First-principles data

G₀W₀@r²SCAN gives Li2SO4·H2O (space group P21) (on the r2SCAN structure) a theoretical VBM–CBM gap of 9.80 eV.
In the lab, NiCl2 (R-3m) shows an ordered moment of 2.11 μB (for Ni). DFT-PBE gives CdCl2-type nickel dichloride a spin magnetic moment of Ni of 1.48 μ_B.